In₂AlAs₃ in Pm (-1.2% strain applied along the [100] axis) was studied in DFT (PBEsol), where its atomic volume equals 26.1 A^3/atom.

Within DFT (PBEsol), SrPbTi₂S₆ in P4/mmm (under 1 GPa) is found to have an atomic volume of 20.7 A^3/atom.

Sr₂HfSnN₄ in C2/m was studied in revPBE, where its atomic volume equals 15.1 A^3/atom.

InBSb₂ in R3m (under 2 GPa) was studied in MACE-MPA-0 (machine-learned potential), where its atomic volume equals 24.2 A^3/atom.

SrNbO₂Se in P4/mmm was studied in DFT (LDA), where its atomic volume equals 16.7 A^3/atom.

Within PET-OMat-S (machine-learned potential), GeSi₂ in C2/m is found to have an atomic volume of 21.4 A^3/atom.

Within DFT (PBEsol), CrTiCN in Cm is found to have an atomic volume of 9.0 A^3/atom.

Within PET-OMat-S (machine-learned potential), Zr₃Si₃N₈ in R3 (under biaxial strain of -2.4% in the (0001) plane) is found to have an atomic volume of 11.6 A^3/atom.

Within SevenNet-0 (machine-learned potential), EuZnAlP₂ in P2₁/m (+2.25% strain applied along the [010] axis) is found to have an atomic volume of 20.4 A^3/atom.

Ga₇CCl₁₂ in R3̄ (under 8 GPa) was studied in DFT (PBE), where its atomic volume equals 18.7 A^3/atom.

Within DFT (PBEsol), SnSiO4 in I41md is found to have an atomic volume of 10.0 A^3/atom.

Within PET-OMAD-S (machine-learned potential), Hf₂TaNbC₄ in Imm2 is found to have an atomic volume of 11.5 A^3/atom.

Within PET-OMat-S (machine-learned potential), GaAl3Sb2As2 in Pm is found to have an atomic volume of 26.8 A^3/atom.

Experimentally, unstrained SrRuO3 (Pnma) has a volume of 12.08 Å³/atom (diffraction). Within DFT (r2SCAN), SrRuO3 in I4/mcm (+1% biaxial strain in the (110) plane) is found to have an atomic volume of 12.4 A^3/atom.

Within SevenNet-l3i5 (machine-learned potential), TiCoSi₄ in Amm2 is found to have an atomic volume of 13.3 A^3/atom.

As measured, Co (Fm-3m) has a volume of 11.13 Å³/atom (291 K, diffraction). beta-Co was studied in DFT (PBE) (remark: doubtful), where its atomic volume equals 10.3 A^3/atom.